Calculated properties

| Formula | Space group | System | Method | Remark | Result | experimental value |
|---|---|---|---|---|---|---|
| Al4NPAs2 | P-42m | (001) in-plane biaxial strain of +1% | LDA | - | density of electronic states g(E) within roughly 0.2 eV on either side of the Fermi level 0.034 states/eV per atom | - |
| AlNiO3 | R-3 | - | SOGGA | - | density of electronic states g(E) within roughly 0.2 eV on either side of the Fermi level 0.472 states/eV per atom; degree of spin polarisation around E_F 99.99 %; maximum local spin moment 0.767 Bohr magnetons | - |
| La2Cu2I | P-6m2 | - | v2-sregTM | - | density of electronic states g(E) within roughly 0.2 eV on either side of the Fermi level 0.747 states/eV per atom | - |
| V5RhAl2 | P-4m2 | - | HSE06 | - | density of electronic states g(E) within roughly 0.2 eV on either side of the Fermi level 0.257 states/eV per atom | - |
| CuLa2Si | Pmm2 | - | r²SCAN | - | density of electronic states g(E) within roughly 0.2 eV on either side of the Fermi level 0.669 states/eV per atom; mean Fermi speed 2.607 10⁵ m/s; Drude plasma energy ħω_p averaged over directions 2.429 eV; orientationally averaged ρλ figure of merit 26.42 10⁻¹⁶ Ω m² | - |
| AlCuNi2 | P4/mmm | - | HSE06 | - | density of electronic states g(E) within roughly 0.2 eV on either side of the Fermi level 0.170 states/eV per atom; mean Fermi speed 6.762 10⁵ m/s | - |
| AgPdO2 | Pmmm | (001) in-plane biaxial strain of -1% | HSE06 | - | density of electronic states g(E) within roughly 0.2 eV on either side of the Fermi level 0.219 states/eV per atom; mean Fermi speed 4.839 10⁵ m/s; strain-induced change in total energy 1.598 meV atom⁻¹; direction-averaged in-plane stress σ_ip (positive for tension) -1.895 GPa | - |
| Co4Rh | I4/m | +2% biaxial strain in the (001) plane, other dimensions held | WC | - | density of electronic states g(E) within roughly 0.2 eV on either side of the Fermi level 1.260 states/eV per atom; degree of spin polarisation around E_F -70.92 %; maximum local spin moment 1.826 Bohr magnetons | - |
| molybdenum | - | under uniaxial strain of -1.5% in the [001] direction | AM05 | - | density of electronic states g(E) within roughly 0.2 eV on either side of the Fermi level 0.622 states/eV per atom; mean Fermi speed 8.022 10⁵ m/s; Drude plasma energy ħω_p averaged over directions 8.936 eV; intraband plasma frequency ω_p (E ∥ ab) 8.896 eV; ω_p ∥ c 9.016 eV; orientationally averaged ρλ figure of merit 5.767 10⁻¹⁶ Ω m² | Mo (Im-3m): product of resistivity and mean free path 7.7 10⁻¹⁶ Ω m² (film, 295 K, by Fuchs' model, Fuchs-Sondheimer fit of resistivity against thickness); unstrained Mo (Im-3m): plasma energy 5.78 eV (from infrared Drude fit, optical), plasma energy 7.5 eV |
| Ga3ZnCa | I-4m2 | - | HSE12 | - | density of electronic states g(E) within roughly 0.2 eV on either side of the Fermi level 0.158 states/eV per atom; G_Hill 44.45 GPa; Hill-averaged Young's modulus 107.3 GPa; C11 114.0 GPa; C12 26.35 GPa; C13 32.20 GPa | - |
| BiK3Se4 | C2/m | same cell size and shape as Ag3BiSe4 | GAM | - | density of electronic states g(E) within roughly 0.2 eV on either side of the Fermi level 1.078 states/eV per atom | - |
| dizirconium silicide | I4/mcm | (001) in-plane biaxial strain of +1.6% | mBEEF | - | density of electronic states g(E) within roughly 0.2 eV on either side of the Fermi level 0.446 states/eV per atom; strain-induced change in total energy 7.896 meV atom⁻¹; direction-averaged in-plane stress σ_ip (positive for tension) 4.199 GPa | - |
| SnNb4C2P | P-6m2 | same cell size and shape as Nb4GaC2P | PBEsol | doubtful: the average over energy may be far from the value at the Fermi level itself, and can even change the other way | density of electronic states g(E) within roughly 0.2 eV on either side of the Fermi level 0.397 states/eV per atom | - |
| Y2RuZn2 | I4/mmm | on the lattice of Sc2RuZn2 | HSE06 | - | density of electronic states g(E) within roughly 0.2 eV on either side of the Fermi level 0.271 states/eV per atom | - |
| diplatinum silicide | P4/nmm | - | HSE06 | - | density of electronic states g(E) within roughly 0.2 eV on either side of the Fermi level 0.120 states/eV per atom | - |
| Bi2InGa | R3m | - | HSE06 | - | density of electronic states g(E) within roughly 0.2 eV on either side of the Fermi level 0.061 states/eV per atom | - |
| CoTeI | Pmmn | at 3 GPa | vdW-DF2 | - | density of electronic states g(E) within roughly 0.2 eV on either side of the Fermi level 0.644 states/eV per atom | - |
| Mo2WTaN4 | Pmm2 | - | vdW-DF-cx | - | density of electronic states g(E) within roughly 0.2 eV on either side of the Fermi level 0.472 states/eV per atom | - |
| CuPtMo5Nb | Pmm2 | - | HSE06 | - | density of electronic states g(E) within roughly 0.2 eV on either side of the Fermi level 0.829 states/eV per atom | - |
| AgZrCd | P63/mmc | - | WC | - | density of electronic states g(E) within roughly 0.2 eV on either side of the Fermi level 0.475 states/eV per atom | - |
| Zr2Se3Te | P3m1 | - | rVV10 | - | density of electronic states g(E) within roughly 0.2 eV on either side of the Fermi level 0.220 states/eV per atom; G_Hill 20.40 GPa; Hill-averaged Young's modulus 50.77 GPa; C11 89.91 GPa; C12 20.54 GPa; C13 13.06 GPa | - |
| In2Mg2Sr | I4/mmm | - | BEEF-vdW | - | density of electronic states g(E) within roughly 0.2 eV on either side of the Fermi level 0.470 states/eV per atom | - |
| Zr2S | P63/mmc | - | LDA | - | density of electronic states g(E) within roughly 0.2 eV on either side of the Fermi level 0.432 states/eV per atom | - |
| TaHfS3Se | P3m1 | - | HSE06 | - | density of electronic states g(E) within roughly 0.2 eV on either side of the Fermi level 0.293 states/eV per atom | - |